DFT results

Formula; Space group; Case; Theory; Remark; Result; lab value
Mo2Cr2CN3; P3m1; +0.5% biaxial strain in the (10-10) plane; r2SCAN; doubtful; theoretical bandgap energy 0.00 eV; -
CdHgTe2; Pmc21; +3.6% uniaxial strain along [100]; AM05; doubtful: the gap is so narrow that the bands may be crossed or inverted; theoretical bandgap energy 0.02 eV; -
ferroelectric orthorhombic hafnium dioxide; -; -; PBEsol0; -; theoretical bandgap energy 6.73 eV; HfO2 (phase not stated): band gap = 5.8 eV
tetragonal barium titanium oxide; -; -; SevenNet-l3i5 (machine-learned potential); -; atomic volume 13.5 Å^3/atom; volume = 12.85 Å³/atom (diffraction)
Mg4ZnCdO6; Pm, no. 6; +1% biaxial strain parallel to (001); PBEsol; -; "total energy per atom referenced to zero strain 2.041 meV atom⁻¹; mean in-plane normal stress in the tension-positive convention 3.216 GPa"; -
PtNiGeSi; Pmn21; -; WC; doubtful: it includes the strain energy of another functional's geometry; heat of formation -0.50 eV atom⁻¹; -
TlGaSSe; -; 2D form; HSE06; doubtful; conduction band minimum below the vacuum level 5.11 eV; -
HfSSe; -; 2D form, under an in-plane biaxial strain of +1%; LDA; -; theoretical lowest direct bandgap 1.460 eV; -
Cs4SnPb3Br12; Im-3m; -; r2SCAN; -; atomic volume 41.3 Å^3/atom; -
TiSi (titanium monosilicide); Cmmm, no. 65; -; optB88-vdW; -; "density of states within about 0.2 eV of the Fermi energy 0.588 states/eV per atom; mean carrier speed at the Fermi energy 4.303 10⁵ m/s"; -
TiW; Pm-3m, no. 221; -; SevenNet-l3i5 (machine-learned potential); -; atomic volume 15.9 Å^3/atom; -
wurtzite cadmium(II) telluride; P63mc, no. 186; -0.5% axial strain in the [0001] direction; PBE; -; theoretical bandgap energy 0.63 eV; CdTe (P63mc): band gap = 1.47 eV (film, UV-Vis absorption)
LiAg4Sb2; R-3m, no. 166; -; PBE; -; atomic volume 20.8 Å^3/atom; -
chalcopyrite CuInSe2; I-42d; -; PBE0; -; theoretical bandgap energy 1.34 eV; band gap = 1.0 eV (chalcopyrite, direct)
CdHgSeTe; R3m, no. 160; pressure: 1 GPa; CHGNet 0.3.0 (machine-learned potential); -; atomic volume 32.2 Å^3/atom; -
Ga4Al3As7; R3m, no. 160; R3m ordered phase, 14% dissimilar pairs; GFN1-xTB (tight binding); without LO-TO splitting; highest optical phonon frequency at Γ 357 cm^-1; -